DFT results

ordered In₀.₅GaAl₀.₅O₃ [R3, rhombohedral] / MACE-MPA-0 (machine-learned potential) / second-order elastic constant C44 73.66 GPa / ν_H 0.300 / longitudinal sound velocity v_l (polycrystalline) 7.002 km s⁻¹ / S-wave velocity of the polycrystalline material 3.745 km s⁻¹ / Debye temperature from elastic constants 571.5 K
L12 NbRu3 [Pm-3m] / r²SCAN+rVV10 / second-order elastic constant C44 182.9 GPa / ν_H 0.292 / longitudinal sound velocity v_l (polycrystalline) 6.547 km s⁻¹ / S-wave velocity of the polycrystalline material 3.548 km s⁻¹ / Debye temperature from elastic constants 482.7 K
Cu [Fm-3m] / DFT-LDA / second-order elastic constant C44 110.5 GPa / ν_H 0.343 / longitudinal sound velocity v_l (polycrystalline) 5.493 km s⁻¹ / S-wave velocity of the polycrystalline material 2.688 km s⁻¹ / Debye temperature from elastic constants 406.4 K [experiment: C44 = 75 GPa (single crystal, 300 K), Poisson's ratio = 0.343 (annealed), longitudinal speed of sound = 5.01 km/s (approximate), transverse speed of sound = 2.27 km/s (298 K), Debye temperature = 343 K (compiled low-temperature limit)]
MgZn₂Se₃ [P3m1, trigonal] / MACE-MPA-0 (machine-learned potential) / second-order elastic constant C44 18.60 GPa / ν_H 0.315 / longitudinal sound velocity v_l (polycrystalline) 4.336 km s⁻¹ / S-wave velocity of the polycrystalline material 2.253 km s⁻¹ / Debye temperature from elastic constants 257.1 K
Cd₂HgTe₃ [I4̄m2, tetragonal] / DFT (PBEsol) / second-order elastic constant C44 19.75 GPa / ν_H 0.348 / longitudinal sound velocity v_l (polycrystalline) 3.044 km s⁻¹ / S-wave velocity of the polycrystalline material 1.468 km s⁻¹ / Debye temperature from elastic constants 151.1 K
MgO [P4₂/mnm, tetragonal], constrained to the ZnO lattice / PET-MAD-S 1.6 (machine-learned potential) / second-order elastic constant C44 44.68 GPa / ν_H 0.342 / longitudinal sound velocity v_l (polycrystalline) 7.932 km s⁻¹ / S-wave velocity of the polycrystalline material 3.884 km s⁻¹ / Debye temperature from elastic constants 562.6 K [experiment: unstrained MgO (Fm-3m): transverse speed of sound = 6.041 km/s, Debye temperature = 946 K (calorimetric, low-temperature limit); unstrained MgO (rock salt, Fm-3m): Poisson's ratio = 0.18 (293 K), longitudinal speed of sound = 9.67 km/s (300 K, Hill average of single-crystal constants, ultrasonic pulse)]
Ca₂MgPbGe₂ [P4̄m2, tetragonal] / MACE-MPA-0 (machine-learned potential) / second-order elastic constant C44 1.61 GPa
Co₃Ta₂Si₄ [P3̄m1, trigonal] / MACE-MPA-0 (machine-learned potential) / second-order elastic constant C44 73.04 GPa / ν_H 0.347 / longitudinal sound velocity v_l (polycrystalline) 5.612 km s⁻¹ / S-wave velocity of the polycrystalline material 2.717 km s⁻¹ / Debye temperature from elastic constants 373.6 K
AgPdMn₂As₂ [P4̄m2, tetragonal] / SevenNet-l3i5 (machine-learned potential) (remark: not the ground state) / second-order elastic constant C44 4.66 GPa / ν_H 0.437
bcc W / DFT (PBE) / second-order elastic constant C44 145.6 GPa / ν_H 0.290 / longitudinal sound velocity v_l (polycrystalline) 5.162 km s⁻¹ / S-wave velocity of the polycrystalline material 2.809 km s⁻¹ / Debye temperature from elastic constants 369.4 K [experiment: C44 = 151 GPa (bcc, single crystal, 298 K), Poisson's ratio = 0.284 (bcc), longitudinal speed of sound = 5.22 km/s (polycrystal, 295 K), transverse speed of sound = 2870 m/s (bcc), Debye temperature = 400 K (bcc)]
Ni₂InSb [Fm3̄m, cubic] / DFT (PBEsol) / second-order elastic constant C44 5.74 GPa / ν_H 0.465 / longitudinal sound velocity v_l (polycrystalline) 3.806 km s⁻¹ / S-wave velocity of the polycrystalline material 0.972 km s⁻¹ / Debye temperature from elastic constants 132.1 K
In2AlP2As [P3m1], on the lattice of In2GaP2As / MACE-MPA-0 (machine-learned potential) / second-order elastic constant C44 24.10 GPa / ν_H 0.311 / longitudinal sound velocity v_l (polycrystalline) 5.012 km s⁻¹ / S-wave velocity of the polycrystalline material 2.623 km s⁻¹ / Debye temperature from elastic constants 295.9 K
ordered Hf₀.₅Ti₀.₅N [P4/mmm, tetragonal] / MACE-MPA-0 (machine-learned potential) / second-order elastic constant C44 108.7 GPa / ν_H 0.281 / longitudinal sound velocity v_l (polycrystalline) 6.776 km s⁻¹ / S-wave velocity of the polycrystalline material 3.741 km s⁻¹ / Debye temperature from elastic constants 562.1 K
PbCdSeTe [R3m, rhombohedral] / PET-OMat-S (machine-learned potential) / second-order elastic constant C44 15.41 GPa / ν_H 0.348 / longitudinal sound velocity v_l (polycrystalline) 2.971 km s⁻¹ / S-wave velocity of the polycrystalline material 1.433 km s⁻¹ / Debye temperature from elastic constants 155.6 K
ZrZn₂Al [P4/mmm, tetragonal] / MACE-MPA-0 (machine-learned potential) / second-order elastic constant C44 89.85 GPa / ν_H 0.234 / longitudinal sound velocity v_l (polycrystalline) 6.038 km s⁻¹ / S-wave velocity of the polycrystalline material 3.559 km s⁻¹ / Debye temperature from elastic constants 458.4 K
wurtzite ZnO [P63mc] / PET-OMAD-S (machine-learned potential) / second-order elastic constant C44 33.55 GPa [experiment: C44 = 42 GPa (wurtzite)]
YScGaN3 [P3m1] / PET-OMat-S (machine-learned potential) / second-order elastic constant C44 60.77 GPa
Ta₃Hf₂C₅ [I4/mmm, tetragonal] / PET-MAD-S 1.6 (machine-learned potential) / second-order elastic constant C44 106.7 GPa / ν_H 0.238 / longitudinal sound velocity v_l (polycrystalline) 5.702 km s⁻¹ / S-wave velocity of the polycrystalline material 3.342 km s⁻¹ / Debye temperature from elastic constants 487.2 K
CsCl-type HfCo / DFT-LDA (remark: not the ground state) / second-order elastic constant C44 53.46 GPa / ν_H 0.380 / longitudinal sound velocity v_l (polycrystalline) 4.408 km s⁻¹ / S-wave velocity of the polycrystalline material 1.941 km s⁻¹ / Debye temperature from elastic constants 266.9 K
NbSiC₂ [P6₃mc, hexagonal] / PET-OMat-S (machine-learned potential) / second-order elastic constant C44 42.36 GPa / ν_H 0.316 / longitudinal sound velocity v_l (polycrystalline) 7.722 km s⁻¹ / S-wave velocity of the polycrystalline material 4.007 km s⁻¹ / Debye temperature from elastic constants 576.0 K
SrCrO₄ [I4₁/amd, tetragonal] / MACE-MPA-0 (machine-learned potential) / second-order elastic constant C44 20.44 GPa / ν_H 0.374 / longitudinal sound velocity v_l (polycrystalline) 4.658 km s⁻¹ / S-wave velocity of the polycrystalline material 2.087 km s⁻¹ / Debye temperature from elastic constants 277.2 K
Co [Fm3̄m, cubic] / DFT (PBE) / second-order elastic constant C44 142.6 GPa / highest spin magnetic moment among all atomic sites 1.756 Bohr magnetons [experiment: C44 = 92 GPa (298 K); Co (cubic close-packed (fcc), nanocrystalline, Fm-3m): ordered moment = 1.8 μB (film, 21.6 nm, for Co, 300 K, SQUID magnetometry)]
AgCuPdGe [F4̄3m, cubic] / DFT (PBEsol) / second-order elastic constant C44 56.53 GPa / ν_H 0.432
ordered In₀.₇₅Ga₀.₂₅Te [P3m1, trigonal] / PBEsol+D3 / second-order elastic constant C44 10.03 GPa / ν_H 0.260
LiZnAs [F4̄3m, cubic], constrained to the LiZnP lattice / DFT (PBE) / second-order elastic constant C44 58.12 GPa / ν_H 0.260 / longitudinal sound velocity v_l (polycrystalline) 5.449 km s⁻¹ / S-wave velocity of the polycrystalline material 3.102 km s⁻¹ / Debye temperature from elastic constants 408.8 K
TaGe2Sb [R3m] / MACE-MPA-0 (machine-learned potential) (remark: doubtful: it relaxed to a cell whose proportions differ from the given one's by over 8%) / second-order elastic constant C44 7.72 GPa
Sc₅Ga₂N₇ [R3̄m, rhombohedral] / PET-OMat-S (machine-learned potential) / second-order elastic constant C44 111.6 GPa / ν_H 0.235 / longitudinal sound velocity v_l (polycrystalline) 8.553 km s⁻¹ / S-wave velocity of the polycrystalline material 5.036 km s⁻¹ / Debye temperature from elastic constants 746.2 K
Ga₅AlP₃Sb₃ [R3, rhombohedral] / PET-OMat-S (machine-learned potential) / second-order elastic constant C44 23.77 GPa / ν_H 0.275 / Vickers hardness H_V from an empirical formula 4.469 GPa / longitudinal sound velocity v_l (polycrystalline) 4.579 km s⁻¹ / S-wave velocity of the polycrystalline material 2.553 km s⁻¹ / Debye temperature from elastic constants 287.9 K
Cs₄AlNbBr₁₂ [R3̄m, rhombohedral] / SevenNet-l3i5 (machine-learned potential) / second-order elastic constant C44 2.23 GPa / ν_H 0.313 / longitudinal sound velocity v_l (polycrystalline) 1.733 km s⁻¹ / S-wave velocity of the polycrystalline material 0.904 km s⁻¹ / Debye temperature from elastic constants 87.90 K
Se [P3₁21, trigonal] / DFT (PBE) (remark: doubtful: it relaxed to a cell whose proportions differ from the given one's by over 8%) / second-order elastic constant C44 22.86 GPa / ν_H 0.240 / longitudinal sound velocity v_l (polycrystalline) 2.704 km s⁻¹ / S-wave velocity of the polycrystalline material 1.582 km s⁻¹ / Debye temperature from elastic constants 171.6 K [experiment: Se (amorphous): Poisson's ratio = 0.322 (293 K), longitudinal speed of sound = 1.83 km/s, transverse speed of sound = 0.96 km/s (290 K); Se (phase not stated): Debye temperature = 150 K (calorimetric, at T about half the Debye temperature)]
CaMnAsBi [I4/mmm, tetragonal] / PET-OMat-S (machine-learned potential) / second-order elastic constant C44 17.31 GPa / ν_H 0.276 / longitudinal sound velocity v_l (polycrystalline) 3.414 km s⁻¹ / S-wave velocity of the polycrystalline material 1.899 km s⁻¹ / Debye temperature from elastic constants 216.5 K
NbAs [I4₁md, tetragonal] / DFT (PBEsol) / second-order elastic constant C44 81.10 GPa / ν_H 0.280 / longitudinal sound velocity v_l (polycrystalline) 6.077 km s⁻¹ / S-wave velocity of the polycrystalline material 3.362 km s⁻¹ / Debye temperature from elastic constants 432.3 K [experiment: Debye temperature = 450 K (Weyl semimetal phase, single crystal, calorimetric, thermal relaxation calorimetry)]